Computed values

With r2SCAN meta-GGA, we obtain for Li4Pu3AsS8 (space group R-3m) a magnetisation μ0M of 0.53 T.

Calculations on PdUSe3 (space group Pnma) with r2SCAN meta-GGA yield a magnetisation μ0M of 0.21 T and a spin polarisation at the Fermi level of 70 %.

Calculations on Sr2MnNpS6 (space group P21/c) with r2SCAN meta-GGA yield a magnetisation μ0M of 0.30 T and a spin polarisation at the Fermi level of 100 %.

With r2SCAN+U, we obtain for Na3LiNiSeO6 (space group C2) a magnetisation μ0M of 0.19 T.

With r2SCAN+U+rVV10, we obtain for CsCr(NH3)6(ClO4)2Cl2 (space group R-3) a magnetisation μ0M of 0.085 T.

Calculations on SrCoO3 (space group Cmc2_1) with r2SCAN+U yield a magnetisation μ0M of 0.61 T and a spin polarisation at the Fermi level of 63 %. Experiment gives SrCoO3 (cubic perovskite, Pm-3m) a saturation moment per atom of 0.5 μB.

Calculations on Cs3Tl2PuO6 (space group C2/m) with r2SCAN meta-GGA yield a magnetisation μ0M of 0.044 T.

Calculations on CrFeB (space group Pnma) with r2SCAN meta-GGA yield a magnetisation μ0M of 1.19 T and a spin polarisation at the Fermi level of 16 %.

With r2SCAN+rVV10, we obtain for K2MnPu2Se6 (space group C2/m) a magnetisation μ0M of 0.46 T.

With r2SCAN meta-GGA, we obtain for BaMgCoGa2 (space group P4/mmm) a magnetisation μ0M of 0.098 T and a spin polarisation at the Fermi level of 18 %.

Calculations on Hf2Rh3Pd3 (space group Pmmm) with r2SCAN meta-GGA yield a magnetisation μ0M of 0.098 T and a spin polarisation at the Fermi level of -1 %.

With r2SCAN meta-GGA, we obtain for Fe4CoIrSi2 (space group P-4m2) a magnetisation μ0M of 1.33 T and a spin polarisation at the Fermi level of 10 %.

Calculations on CeBiSe2F2 (space group R-3m) with r2SCAN meta-GGA yield a magnetisation μ0M of 0.081 T.

With r2SCAN meta-GGA, we obtain for Co2Ga3 (space group P-3m1) a magnetisation μ0M of 0.23 T and a spin polarisation at the Fermi level of -43 %.

Calculations on Cr3SeI7 (space group P3m1) with r2SCAN+U+rVV10 yield a magnetisation μ0M of 0.30 T.

With r2SCAN meta-GGA, we obtain for La2RhIr3P4 (space group P-4m2) a magnetisation μ0M of 0.019 T and a spin polarisation at the Fermi level of 14 %.

With r2SCAN meta-GGA, we obtain for perovskite EuScO3 a magnetisation μ0M of 1.11 T.

With r2SCAN meta-GGA, we obtain for Hf2ZrCo4Si4 (space group Immm) a magnetisation μ0M of 0.15 T and a spin polarisation at the Fermi level of -2 %.

With r2SCAN meta-GGA, we obtain for AgCr4SnSe8 (space group F-43m) a magnetisation μ0M of 0.44 T and a spin polarisation at the Fermi level of 53 %.

With r2SCAN+U+rVV10, we obtain for CoMn5O12 (space group C2/m) a magnetisation μ0M of 1.00 T.

Calculations on Ce2SbO2 (space group I4/mmm) with r2SCAN meta-GGA yield a magnetisation μ0M of 0.17 T and a spin polarisation at the Fermi level of 78 %.

With r2SCAN+rVV10, we obtain for Y3ScSb2 (space group Immm) a magnetisation μ0M of 0.18 T and a spin polarisation at the Fermi level of -14 %.

Calculations on Zr3Fe8Ga (space group P3m1) with r2SCAN meta-GGA yield a magnetisation μ0M of 1.03 T and a spin polarisation at the Fermi level of -26 %.

With r2SCAN meta-GGA, we obtain for Mn4Zn9 (space group I-43m) a magnetisation μ0M of 0.44 T and a spin polarisation at the Fermi level of 10 %.